VIr3 (Pm-3m) | LDA | volume 13.4 A^3/atom [measured: volume = 13.83 Å³/atom (diffraction)]
pyrite-type zinc diselenide | PBEsol | volume 20.3 A^3/atom
Sr2ZnPbS4 (P2/m) | PBEsol | volume 23.9 A^3/atom
CdZnSi2SbP3 (P1) | LDA | volume 21.2 A^3/atom
ScAgF4 (P4/mmm) | SevenNet-0 (machine-learned potential) | volume 13.2 A^3/atom
SnGe3Si6 (R3m) | MACE-MPA-0 (machine-learned potential) | volume 22.6 A^3/atom
Zn2GeSiN4 (I-42m) | PBEsol | volume 10.7 A^3/atom
Cu3AgIn (Cm), pressurized to 20 GPa | HSE06 | volume 13.1 A^3/atom